First-principles data

crystal; space group; theory; remark; volume [Å³ per atom]; experiment
FeNi2Pt4; Immm; SevenNet-0 (machine-learned potential); -; 13.8; -
ZrAgAl; I4mm; DFT (r2SCAN); -; 18.2; -
Al4Co; C2/m; EAM (force field); -; 15.0; -
ordered Al2Se1.5S1.5; Cm; HSE06+D3(BJ); -; 20.2; -
Hf2TaFe; Fmmm; MACE-MPA-0 (machine-learned potential); -; 17.8; -
HfTiNbTe6; Cm; r2SCAN+rVV10; -; 29.0; -
In6NP3As2; Cm; DFT (r2SCAN); -; 24.7; -
Pd6AuIn8; R-3; DFT (r2SCAN); -; 19.8; -
RbCdIrCl6; C2; hybrid DFT (HSE06); -; 30.3; -
ordered Sc0.5Ga0.5N; C2/m; DFT (PBEsol); -; 10.4; -
Mg2CuAl; P4mm; DFT (PBEsol); -; 17.3; -
Ti2NbRh2Cu2Al; Pmm2; DFT (r2SCAN); -; 14.6; -
RbTlTaSBr5; Imm2; DFT (r2SCAN); -; 31.8; -
BaPdSiGe2; I4mm; DFT (r2SCAN); -; 21.1; -
Sr4MgZnSbAs3; Cm; DFT (r2SCAN); -; 29.4; -
Ca2IrRhGa; C2; PET-MAD-S 1.6 (machine-learned potential); -; 20.4; -
LiMgPdSn; F-43m; DFT (r2SCAN); -; 16.8; volume 16.54 Å³/atom (diffraction)
Ni4Bi2Sb2As3P; P1; PET-OMat-S (machine-learned potential); -; 18.7; -
SrCaMg8Ge6; I4/mmm; TM; doubtful: the cell isn't fully relaxed; 21.8; -
Ta3Mo2; I4/mmm; EAM (force field); -; 17.0; -
In3PAs2; P-3m1; MACE-MPA-0 (machine-learned potential); -; 22.6; -
LiLaO2; P4/nmm; hybrid DFT (HSE06); -; 14.4; -
HfZr2TiO8; Imm2; DFT (r2SCAN); -; 12.1; -
TiCoNiZn; F-43m; SevenNet-l3i5 (machine-learned potential); -; 12.5; -
Zr2Pt2Te2SSe5; Pm; r2SCAN+rVV10; -; 24.5; -
Co2PtRh12; I4/m; DFT (PBEsol); -; 13.3; -
Ca3Zn2Si4; C2/m; DFT (r2SCAN); -; 20.9; -
TiS; P-6m2; PET-OMAD-S (machine-learned potential); -; 14.3; TiS (R-3m): volume 14.86 Å³/atom (diffraction)
Pd4Cu3Sn2; C2/m; HSEsol; -; 14.6; -
BaAgP; P63/mmc; r2SCAN+SOC; -; 26.2; volume 25.76 Å³/atom (diffraction)
CPb3; Pmmn; DFT (r2SCAN); -; 29.0; -
BaSn2Ge2; I4/mmm; DFT (PBEsol); -; 27.6; -